Simulation summary

formula & symmetry & case & functional & remark & result & experiment \\
\hline
Cd1 Hg4 Se1 Te4 & #160 & biaxially strained by +4.5% in the (11$\bar{2}$0) plane & SevenNet-l3i5 (machine-learned potential) & without LO-TO splitting & highest phonon wavenumber at q = 0 (without LO–TO splitting) 152 1/cm & - \\
Al4 Pt2 Ru1 & #166 & under uniaxial strain of +1% in the [0001] direction & HSE & - & DOS within ~0.2 eV of E$_{F}$ 0.205 states/eV per atom; strain-induced change in total energy 1.202 meV/atom; applied uniaxial stress (σ > 0 for tension) 2.478 GPa & - \\
Cu2 Hf1 S4 Zn1 & #121 & - & r²SCAN & - & ρ 5.255 g cm⁻³; mean nearest-neighbour distance 2.324 Å; lattice constant a 5.451 Å; c 10.62 Å; ⟨d⟩ from the Hf site to its 4 NNs 2.409 Å & - \\
zinc-blende SiC & - & [110]–[001] shear strain: +0.75% & GFN1-xTB (tight binding) & - & calculated lowest direct bandgap 3.802 eV & unstrained SiC (3C, F-43m): smallest direct gap 6.0 eV (298 K) \\
Al1 Sc2 Zn1 & #123 & biaxially strained by +2% in the (110) plane & HSE & - & calculated E$_{gap}$ 0.00 eV & - \\
Cd3 Mg2 Se6 Zn1 & #115 & - & GGA-PBEsol & - & orientationally averaged effective hole mass (harmonic average) 0.293 m₀; Hill shear modulus 16.65 GPa; VRH Young's modulus 45.14 GPa; single-crystal elastic constant C11 80.03 GPa; single-crystal elastic constant C12 30.94 GPa & - \\
In7 Pd5 & #107 & - & HSE03 & - & volume 20.6 Å³/atom & - \\
RbCsTl2BrCl3 & Pm & - & PET-OMAD-S (machine-learned potential) & - & Hill shear modulus 7.10 GPa; VRH Young's modulus 18.82 GPa; Poisson's ratio (Hill) 0.325; longitudinal sound velocity v$_{l}$ (polycrystalline) 2.412 km s⁻¹; S-wave velocity of the polycrystalline material 1.227 km s⁻¹; θ$_{D}$ from the mean sound velocity 124.2 K & - \\
Cu1 In1 Pd2 & #139 & - & mBEEF & - & DOS within ~0.4 eV of E$_{F}$ 0.256 states/eV per atom & - \\
BeCu2I4 & I-42m & - & r²SCAN & - & ΔE$_{f}$ -0.53 eV atom⁻¹ & - \\
HfGe2 & Fddd & - & r²SCAN & - & volume 17.6 Å³/atom & HfGe2 (Cmcm): volume 18.03 Å³/atom (diffraction) \\
Hf4 S1 Se7 & #8 & - & HSE & - & calculated E$_{gap}$ 1.18 eV & - \\
Mg5 S3 Se1 Te1 & #44 & [100]–[010] shear strain: +2.25% & LDA & - & strain-induced change in total energy 0.446 meV/atom; τ 0.254 GPa & - \\
delafossite CuAlO$_{2}$ & #166 & under uniaxial strain of +1% in the [0001] direction & CAM-B3LYP & - & calculated lowest direct bandgap 7.184 eV & - \\
LiIn2AsS2 & I-4m2 & - & GGA-PBEsol & without LO-TO splitting & highest phonon wavenumber at q = 0 (without LO–TO splitting) 377 1/cm & - \\
C6 Si5 W1 & #156 & - & PET-OMAD-S (machine-learned potential) & - & lowest q = 0 optical phonon frequency ν$_{opt}$ (minus sign if imaginary) 63.75 1/cm & - \\
O6 V2 Zn1 & #38 & - & GGA-PBEsol & doubtful & orientationally averaged effective hole mass (harmonic average) 1.650 m₀ & - \\
HfPd5 & Cmmm & - & GGA-PBEsol & - & ΔE$_{f}$ -0.64 eV atom⁻¹ & - \\
LaO & Fddd & - & HSE03 & - & calculated E$_{gap}$ 0.00 eV & LaO (NaCl type, Fm-3m): band gap 0 eV (metallic, no gap) \\
Ni2PtCo & P4/mmm & - & SOGGA & - & DOS within ~0.2 eV of E$_{F}$ 1.401 states/eV per atom; average Fermi velocity 2.670 10⁵ m/s; spin polarization near E$_{F}$ -69.41 %; largest single-site spin moment (m$_{max}$) 1.799 μ_B & - \\
F6 Na8 S1 & #148 & cell parameters taken from Ag$_{8}$SF$_{6}$ & r²SCAN & - & mean nearest-neighbour distance 2.204 Å; mean radius of the first coordination shell around the sodium site 2.158 Å & - \\
Ba1 Nb1 O6 Sc1 Sr1 & #8 & biaxially strained by +0.5% in the (001) plane & evGW@r2SCAN & - & calculated E$_{gap}$ 5.27 eV & - \\
Ca1 Cl1 Cs2 I3 & #71 & - & PET-MAD-S 1.6 (machine-learned potential) & - & bulk modulus B 13 GPa & - \\
Mo1 Si1 W2 & #40 & - & PET-MAD-S 1.6 (machine-learned potential) & - & volume 14.8 Å³/atom & - \\